Computed values

crystal & symmetry & system & functional & remark & volume per atom [A^3/atom] & experiment \\
\hline
Ba3Sr2Bi3 & P-4m2 & - & PBE+D3(BJ) & - & 41.3 & - \\
TiW3C2 & P6_3/mmc & - & PBEsol & - & 12.6 & - \\
V2CSi & Pmmn & at 3 gigapascals & PBEsol & doubtful: it relaxed to a cell whose proportions differ from the given one's by over 8% & 11.3 & - \\
O3-sodium cobalt oxide & R-3m & -1.5% strain applied along the [0001] axis & LDA & - & 8.9 & - \\
RuCo5 & Amm2 & +3% (100) biaxial strain & PBEsol & - & 11.3 & - \\
ordered Cs0.75Rb1.25O & Cm & Cm ordered phase, 42% dissimilar pairs & SevenNet-0 (machine-learned potential) & doubtful: it relaxed to a cell whose proportions differ from the given one's by over 8% & 38.6 & - \\
Ba2GdWO6 & I4/mmm & - & PBE+U & - & 15.8 & - \\
cubic calcium zirconium oxide & - & - & PBEsol & - & 13.8 & volume = 12.99 Å³/atom (diffraction) \\